* hexagonal NbSn3Te8 in No. 187: DFT (PBE) theoretical band gap Eg 0.00 eV
* monoclinic ordered Si0.375Ge0.625 in No. 8, (001)-plane biaxial strain: +1.5%: GFN1-xTB (tight binding) (remark: doubtful: the gap is so narrow that the bands may be crossed or inverted) theoretical band gap Eg 0.04 eV
* LiInO2 in I41/amd, -1.5% biaxial strain in the (001) plane: HSE06@PBE theoretical band gap Eg 3.26 eV; vs observed: LiInO2 (I41/amd): optical gap = 4.0 eV (from a Tauc plot, at an unstated temperature, by diffuse reflectance, on a powder)
* orthorhombic CuGa4Ru in No. 47, (001)-plane biaxial strain: -0.75%: DFT (PBE) theoretical band gap Eg 0.00 eV
* orthorhombic BiIO2Sr in No. 63, (010)-plane biaxial strain: +1%: PBE0@PBE theoretical band gap Eg 4.48 eV
* rhombohedral Ga2InLuO6 in No. 146, (0001)-plane biaxial strain: +0.8%: revPBE+D3(BJ) theoretical band gap Eg 2.52 eV
* orthorhombic ordered Ge0.875Si0.125 in No. 38, applied [001]–[100] shear of +2.25%: r2SCAN meta-GGA theoretical band gap Eg 0.28 eV
* triclinic CdGeO7SiSn in No. 1, +1.2% strain applied along the [010] axis: BLYP theoretical band gap Eg 2.29 eV
* rhombohedral CNNb2 in No. 166: MS2 theoretical band gap Eg 0.00 eV
* orthorhombic ordered Ta0.5Nb0.5N in No. 25: rev-vdW-DF2 theoretical band gap Eg 0.00 eV
* Sr2ZrTiO6 in Amm2: LDA+U theoretical band gap Eg 2.89 eV
* B4N3P in Amm2: rVV10 theoretical band gap Eg 1.10 eV
* trigonal ordered In0.375Ga0.625N in No. 156: HSE06@PBE theoretical band gap Eg 1.20 eV
* TaGaP in P-62m, +1.5% uniaxial strain along [0001]: DFT (PBE) theoretical band gap Eg 0.00 eV
* rhombohedral B4Fe3LaO12 in No. 155, (0001)-plane biaxial strain: +0.75%: r2SCAN meta-GGA (remark: not the ground state) theoretical band gap Eg 1.52 eV
* monoclinic AuBi2Cu5Sn4 in No. 8, (001)-plane biaxial strain: -2.25%: DFT (PBEsol) theoretical band gap Eg 0.00 eV